{"formula": "tetragonal CBr4", "sg": "I-42m, tetragonal", "xc": "HSE06+D3", "theoretical lowest direct band-gap energy E_dir [eV]": 4.279, "median optical transition energy [eV]": 10.58}
{"formula": "monoclinic Rb2Sn3Te5", "sg": "C2/m, monoclinic", "xc": "vdW-DF-cx", "E_form [eV per atom]": -0.57}
{"formula": "Ti3SbO2", "sg": "P-3m1", "case": "at 6 GPa", "xc": "r2SCAN", "atomic volume [Å^3/atom]": 12.4}
{"formula": "rhombohedral ZnSnO3", "sg": "R32, rhombohedral", "xc": "AM05", "remark": "doubtful: it includes the strain energy of another functional's geometry", "E_form [eV per atom]": -1.48}
{"formula": "tetragonal Pt4CoNi5", "sg": "P4/mmm, tetragonal", "xc": "LDA", "remark": "without LO-TO splitting", "highest Γ-point phonon frequency [cm⁻¹]": 263}
{"formula": "monoclinic HfSn4S8Se2", "sg": "C2/m, monoclinic", "case": "-3% biaxial strain in the (001) plane", "xc": "HSE06+D3(BJ)", "theoretical VBM–CBM gap [eV]": 0.93}
{"formula": "rhombohedral Co2Sn3", "sg": "R-3c, rhombohedral", "xc": "PBEsol", "atomic volume [Å^3/atom]": 18.7}
{"formula": "WSn3S2Se6", "sg": "P3m1", "xc": "r2SCAN+rVV10", "mass density [g/cc]": 6.170, "mean NN distance [Å]": 2.624, "lattice parameter a [Å]": 3.690, "lattice parameter c [Å]": 24.60, "⟨dNN⟩ (W site, 6-fold coordination) [Å]": 2.550}
{"formula": "MnCoNbSi2", "sg": "I-4m2", "xc": "PBEsol", "remark": "not the ground state", "atomic volume [Å^3/atom]": 12.9}
{"formula": "Cd3PbSe4", "sg": "Pm-3m", "xc": "r2SCAN", "atomic volume [Å^3/atom]": 24.6}
{"formula": "tetragonal MgMnSe2", "sg": "P-4m2, tetragonal", "case": "at 3 GPa", "xc": "SevenNet-l3i5 (machine-learned potential)", "atomic volume [Å^3/atom]": 24.9}
{"formula": "trigonal ZrHfSnSe6", "sg": "P3m1, trigonal", "xc": "HSE06", "theoretical lowest direct band-gap energy E_dir [eV]": 1.666}
{"formula": "trigonal InGa3Al4N8", "sg": "P3m1, trigonal", "xc": "PBEsol", "theoretical VBM–CBM gap [eV]": 1.32}
{"formula": "tetragonal Ba2CuNi3P8", "sg": "P-4m2, tetragonal", "xc": "PET-MAD-S 1.6 (machine-learned potential)", "atomic volume [Å^3/atom]": 17.8}
{"formula": "C18H12", "sg": "C2/c", "case": "at 1.5 GPa", "xc": "PET-OMAD-S+D3(BJ) (machine-learned potential)", "atomic volume [Å^3/atom]": 8.2, "expt.": "C18H12 (C2/c) at ambient pressure: volume 9.49 Å³/atom (125 K, diffraction)"}
{"formula": "NpZn3", "sg": "Pm-3m", "xc": "LDA", "remark": "not the ground state", "N(E) within ~0.4 eV of EF [states/eV per atom]": 2.507, "largest atomic spin magnetic moment [μ_B]": 3.524}